DFT results

Measurements on BaMoO4 (I41/a) find a volume of 16.67 Å³/atom (298 K, diffraction). With r2SCAN+U, we obtain for BaMoO4 (space group Pnma) an average volume per atom of 17.1 Å3/atom.